Simulation summary

compound & space group & experimental value & method & volume [A^3/atom] \\
\hline
Sc2MoRh5B2 & P4/mbm & - & DFT-r2SCAN & 13.6 \\
monoclinic Pt5Pd5Mn2 & C2/m & - & DFT-r2SCAN & 14.9 \\
tetragonal CuPdNbTi & P4mm & - & DFT-r2SCAN & 15.3 \\
tetragonal Cu2TlTe2 & I4/mmm & - & DFT-r2SCAN & 25.0 \\
monoclinic RhNb6Ti2 & C2/m & - & DFT-r2SCAN & 17.1 \\
orthorhombic Ga6Cu6Sr & Immm & - & DFT-r2SCAN & 14.8 \\
trigonal YPbLiCl6 & P-31c & - & r2SCAN+rVV10 & 26.4 \\
orthorhombic NiAg2Cl4 & Cmmm & - & r2SCAN+U & 23.0 \\
monoclinic Ni6Ba8N7 & C2/c & - & DFT-r2SCAN & 21.6 \\
TaNb3V4O20 & Pm & - & DFT-r2SCAN & 16.5 \\
orthorhombic GeSe (germanium selenide) & Cmcm & GeSe (Pnma): volume 22.57 Å³/atom (diffraction) & r2SCAN+rVV10 & 22.7 \\
Li2Cr3WO8 & Cc & - & r2SCAN+U & 10.0 \\
monoclinic Pt3Rh4Ni2 & C2/m & - & DFT-r2SCAN & 13.8 \\
triclinic CuBi2F11 & P-1 & - & DFT-r2SCAN & 14.4 \\
YRuRh2B & P4/mmm & - & DFT-r2SCAN & 14.6 \\
Sc3Pd2 & P4/mbm & - & DFT-r2SCAN & 19.8 \\
tetragonal In7AgCa2 & P-4m2 & - & DFT-r2SCAN & 26.7 \\
cubic GdTlFr2F6 & Fm-3m & - & DFT-r2SCAN & 23.3 \\
tetragonal IrRh3Zr4 & I4/mmm & - & DFT-r2SCAN & 17.7 \\
tetragonal Au2NiMg & I-4m2 & - & DFT-r2SCAN & 15.4 \\
tetragonal Ni2La3As2N3 & I4/mmm & - & DFT-r2SCAN & 16.5 \\
W5As4 & I4/m & - & DFT-r2SCAN & 16.9 \\
orthorhombic SrB2S3O13 & Pnma & - & DFT-r2SCAN & 11.7 \\
monoclinic Al2Ni4Sr3 & C2/m & - & DFT-r2SCAN & 21.4 \\
hexagonal Hf3SiC2 & P63/mmc & - & DFT-r2SCAN & 14.5 \\
triclinic Ni(NO3)2·4H2O & P-1 & - & r2SCAN+U+rVV10 & 8.5 \\
monoclinic C10H10LiNO3 & C2 & - & r2SCAN+rVV10 & 9.1 \\
rhombohedral Pt2NiGe4 & R-3m & - & DFT-r2SCAN & 16.6 \\
tetragonal Ga3Co4V & I4/mmm & - & DFT-r2SCAN & 11.7 \\
Ba2MnSe2F2 & P-4m2 & - & DFT-r2SCAN & 24.1 \\
tetragonal Bi2Pd4Zr3Sb2 & I-42m & - & DFT-r2SCAN & 23.6 \\
orthorhombic AgFr2F4 & Cmce & - & DFT-r2SCAN & 22.3 \\